Simulation summary

Al2As3Ga (I-4m2, tetragonal), +2% uniaxial strain along [001], other dimensions held; PET-MAD-S 1.6 (machine-learned potential); lowest zone-center optical phonon frequency (negative if imaginary): 86.75 cm⁻¹
ordered Sn0.5Si2.5C (Cm, monoclinic), +3% biaxial strain in the (001) plane; DFT-r2SCAN; mean atomic volume: 17.0 Å³ per atom
Mo4STe7 (Pm); rev-vdW-DF2; theoretical band gap: 0.53 eV
BiPS4 (I-4); DFT-PBEsol; formation energy: -0.36 eV per atom
Br4Zr (P2/c, monoclinic), +3% biaxial strain in the (001) plane; r²SCAN+D3(BJ); maximum distance from Br to its first-shell neighbors: 2.835 Å; lattice strain Δd/d0 of the (001) planes: -1.269 %
AlW (Cmm2, orthorhombic); DFT-PBE; mean atomic volume: 15.8 Å³ per atom
TiMoB3 (Cmcm); DFT-PBE (remark: doubtful: it includes the strain energy of another functional's geometry); formation energy: -0.61 eV per atom
CGeSiSn (P3m1, trigonal); RPBE; mean atomic volume: 19.8 Å³ per atom
Ba3In2O6 (I4/mmm, tetragonal); DFT-PBE; mean atomic volume: 17.9 Å³ per atom; vs expt.: volume = 17.33 Å³/atom (diffraction)
AlGa2P3 (P3m1, trigonal), +2% biaxial strain in the (0001) plane, other dimensions held; CHGNet 0.3.0 (machine-learned potential); strain energy: 8.582 meV per atom; average of the two in-plane principal stresses (tension taken as positive): 3.119 GPa
TiSi3O8 (P3m1), +4.5% biaxial strain in the (10-10) plane; rigid-ion Morse (force field); mean atomic volume: 19.4 Å³ per atom
NbSe4V (P21/c, monoclinic), no spin; DFT-PBEsol; mean atomic volume: 19.8 Å³ per atom
ordered Ba0.5Ca0.5SnO3 (Pmm2, orthorhombic); rigid-ion Morse (force field); mean atomic volume: 13.5 Å³ per atom
CN3Nb3V (Pmm2, orthorhombic), -1% uniaxial strain along [010]; DFT-PBE; N(E) within ~0.2 eV of EF: 0.547 states/eV per atom; strain energy: 1.969 meV per atom; longitudinal stress in uniaxial tension (+) or compression (−): -5.934 GPa
ordered Hf2TiSi0.5Ge0.5O8 (P-4m2, tetragonal); DFT-PBE (remark: doubtful: it includes the strain energy of another functional's geometry); formation energy: -3.04 eV per atom
FH2La (P6/mmm, hexagonal), -1% uniaxial strain along [11-20]; WC; strain energy: 0.445 meV per atom; longitudinal stress in uniaxial tension (+) or compression (−): -1.046 GPa
GeSi3O8 (P-4m2), at 3 GPa; HSE06@PBE; theoretical band gap: 6.73 eV
purple plague (Al2Au), at 10 GPa; DFT-PBE; theoretical band gap: 0.00 eV; vs expt.: Al2Au (Fm-3m) at ambient pressure: band gap = 0 eV (a metal, no gap)
F3RbTa (Pm-3m, cubic); MACE-MPA-0 (machine-learned potential); ν_VRH: 0.301; polycrystalline P-wave velocity: 4.117 km s⁻¹; speed of sound (shear waves, polycrystal): 2.199 km s⁻¹; θD^el: 295.9 K
AsCdClMg (P3m1, trigonal); DFT-HSE06; theoretical Eg^dir: 0.355 eV
ordered Ta0.5Nb0.5As0.25P0.75 (C2, monoclinic), -1% uniaxial strain along [010]; DFT-PBEsol; a-axis length: 4.747 Å; cell parameter along the b axis: 11.25 Å; cell parameter along the c axis: 4.747 Å; density ρ: 9.376 g/cm3; average nearest-neighbor distance ⟨dNN⟩: 2.519 Å; d_min(P–first shell): 2.500 Å
ordered CoPdSi0.5Ge0.5 (P3m1, trigonal), -0.75% uniaxial strain along [0001]; DFT-PBEsol; mean atomic volume: 12.7 Å³ per atom
EuHfKO6W (F-43m, cubic), at 6 GPa; TPSS; net magnetic moment μ: 0.68 μB per atom
SbScSe2Te2 (P-6m2, hexagonal); rSCAN; N(E) within ~0.2 eV of EF: 0.610 states/eV per atom